Simulation summary

According to HSE06, Rb2TiSi3O9 (P63/m) has a computed band gap of 5.10 eV.
At the r2SCAN level, Mg6Cu16Si7-type Ni16Zr6Ge7 shows a total magnetic moment per atom of 0.00 Bohr magnetons per atom.
At the r2SCAN level, Bi12CuIn3O28 (C2) shows a modulus of rigidity of 48 GPa and a Young's modulus E of 126 GPa.
At the r2SCAN level, CoTa5 (C2/m) shows a density of 15.81 g/cc, an energy relative to competing phases of 60 meV atom⁻¹, an E_coh per atom of 7.45 eV/atom and a density of states at the Fermi level of 0.68 per eV per atom.
According to a Pourbaix diagram (r2SCAN+U, with tabulated energies of ions and oxides), V5O12 (P21/c) (pH: 7) has a Pourbaix decomposition energy at pH 7 and 1.23 V of 0.14 eV/atom, a dissolved plus gaseous atom fraction on an O- and H-free basis (pH = 7, E = 1.23 V) of 100 % and a V(O-containing solid products)/V(parent) at pH 7, E = 1.23 V of 0.0.
At the r2SCAN level, GaSiSe (R-3m) shows a total magnetic moment per atom of 0.00 Bohr magnetons per atom.
According to an optimally tuned hybrid (PBE-based), TcNa3N3 (P21/c) has an optimally tuned αSR of 25.9 % and a spread of the Wannier function used for tuning of 5.53 Å².
According to HSE06, Na2SiO3 (sodium metasilicate) (Cmc21) has a computed minimum vertical gap between the valence and conduction bands of 5.99 eV, a density of 2.62 g/cc and an energy relative to competing phases of -46 meV atom⁻¹. As measured, Na2SiO3 (Cmc21) has a density of 2.614 g/cm³.
According to r2SCAN+rVV10, a neutral Te vacancy (V_Te) in BiSb3Te6 (R3m) (Te-rich) has a formation enthalpy of 1.60 eV.
At the r2SCAN level, Ti4Sc3N8 (C2/m) shows a total magnetic moment per atom of 0.00 Bohr magnetons per atom.
At the HSE06 with spin-orbit coupling where it matters, at 300 K level, SrGa2As2 (P2/m) (carriers: holes) shows a m*_DOS,h (HSE06) of 0.52 m0.
According to r2SCAN, InCu2Pd8 (C2/m) has a B0 of 172 GPa.